compound	space group	system	method	remark	result	experiment
PtHf$_6$Se$_2$	P$\bar{6}$2m, hexagonal	(10$\bar{1}$0) facet, 19.2 Å film	r²SCAN	-	density of electronic states g(E) within roughly 0.2 eV on either side of the Fermi level 0.640 states/eV per atom	-
Cu$_3$Pt	Pm$\bar{3}$m, cubic	Fe-for-Pt substitution (Fe$_\text{Pt}$), 25% Fe	r²SCAN	-	density of electronic states g(E) within roughly 0.4 eV on either side of the Fermi level 0.473 states/eV per atom; spin polarisation near the Fermi level -41.63 %; net μ$_{spin}$ per cell 3.31 μB; largest local magnetic moment (spin contribution) 3.163 μB	-
Nb2WMo	P4/mmm	(110) surface, 6.8 Å film	BEEF-vdW	-	density of electronic states g(E) within roughly 0.2 eV on either side of the Fermi level 1.138 states/eV per atom	-
Sn$_4$S$_3$Se$_4$Te	Pm, monoclinic	neutral S-site vacancy (V$_\text{S}$) (site 3 of 3), 24-atom cell, from the pure elements	HSE06+D3(BJ)	doubtful: it includes the strain energy of another functional's geometry	formation energy 1.94 eV	-
Fe11Co	P-6m2	-	HSE06	-	density of electronic states g(E) within roughly 0.4 eV on either side of the Fermi level 0.821 states/eV per atom	-
Mo$_4$Ti	R$\bar{3}$m, rhombohedral	(0001) facet, 4.5 Å film	GGA-PBEsol	-	surface energy σ 3.17 J m-2	-
Ga4Al4AsSb7	Cm	Cd substituting for Ga (site 2 of 4), 8.33% Cd	LDA	-	computed HOMO-LUMO gap 0.000 eV	-
ZrSiO$_4$	I4$_1$/amd, tetragonal	Cr-for-Si substitution (Cr$_\text{Si}$), 1 in 8	r2SCAN+rVV10	-	net μ$_{spin}$ per cell 2 μB; largest local magnetic moment (spin contribution) 1.552 μB	-
stishovite (SiO$_2$)	-	P-for-Si substitution (P$_\text{Si}$), 1 in 8	HSE06	doubtful: a hybrid seldom loses a moment, so this one has probably kept a false state from its start	computed largest eigenvalue gap in the neighborhood of the Fermi level 4.118 eV; computed HOMO-LUMO gap 0.000 eV; net μ$_{spin}$ per cell 0.000 μB; largest local magnetic moment (spin contribution) 0.000 μB	undoped SiO2 (P42/mnm): optical gap = 8.75 eV (single crystal, 290 K, optical absorption threshold)
Zn$_3$Pt	Pm$\bar{3}$m, cubic	-	r²SCAN	-	density of electronic states g(E) within roughly 0.4 eV on either side of the Fermi level 0.272 states/eV per atom	-
CoRu$_5$Mo	P3m1, trigonal	Cu-for-Ru substitution (Cu$_\text{Ru}$) (site 4 of 10), 10% Cu	GGA-PBEsol	doubtful	net μ$_{spin}$ per cell 1.17 μB	-
NiNaO$_2$	Pmmn, orthorhombic	(100) facet, 11.2 Å film	r²SCAN	-	density of electronic states g(E) within roughly 0.2 eV on either side of the Fermi level 0.267 states/eV per atom; spin polarisation near the Fermi level -24.25 %; largest local magnetic moment (spin contribution) 1.516 μB	-
In$_3$AuTi$_4$	P4/mmm, tetragonal	(110) facet, 8.3 Å film	GGA-PBEsol	-	surface energy σ 1.49 J m-2	-
CsMg4P2As	P4/mmm	Te substituting for As, 1 in 4	HSE06	-	computed largest eigenvalue gap in the neighborhood of the Fermi level 1.619 eV; computed HOMO-LUMO gap 0.000 eV	-
IrNiSn4	P4/mmm	(101) surface, 3.6 Å film	MACE-MPA-0 (machine-learned potential)	-	surface energy σ 0.67 J m-2	-
Zn4S2SeTe	P-4m2	neutral S vacancy, 32-atom cell, from the pure elements	LDA	doubtful: it includes the strain energy of another functional's geometry	formation energy 3.95 eV	-
WP$_2$	C2/m, monoclinic	Si-for-P substitution (Si$_\text{P}$) (8-fold site), 1 in 24	r²SCAN	-	density of electronic states g(E) within roughly 0.4 eV on either side of the Fermi level 0.308 states/eV per atom	-
SrLiSn	P-6m2	-	r2SCAN+SOC	-	computed band gap E$_g$ 0.00 eV	-
GaZn$_2$Ag$_8$	-	(001) thin film, about 12 Å thick (on the ordered crystal's own axes), with Li for the outermost Ag	GGA-PBEsol	-	work function 3.32 eV	-
BiBaLiI$_6$	P312, trigonal	-	GGA-PBEsol	-	cell volume per atom 41.8 Å^3/atom	-
Al$_4$CuPd$_3$La$_2$	P$\bar{4}$m2, tetragonal	neutral Cu-on-Pd antisite defect (Cu$_\text{Pd}$) (5-fold site), 30-atom cell	r2SCAN+D3(BJ)-ATM+SOC	-	density of electronic states g(E) within roughly 0.4 eV on either side of the Fermi level 0.665 states/eV per atom	-
IrMnCl$_6$	C2, monoclinic	free-standing 2D crystal, 2 layers	HLE17	-	work function 8.52 eV	-
MgIn2Ga	F222	-	MACE-MPA-0 (machine-learned potential)	doubtful: the cell and its end members may not have kept one structure	formation energy referenced to the I4/mmm phases of In$_3$Ga and Mg$_3$Ga -27.95 meV atom⁻¹	-
RuAl8	-	(100) film, about 13 Å thick ({110} on the underlying cubic axes)	GGA-PBEsol	-	density of electronic states g(E) within roughly 0.2 eV on either side of the Fermi level 0.423 states/eV per atom	-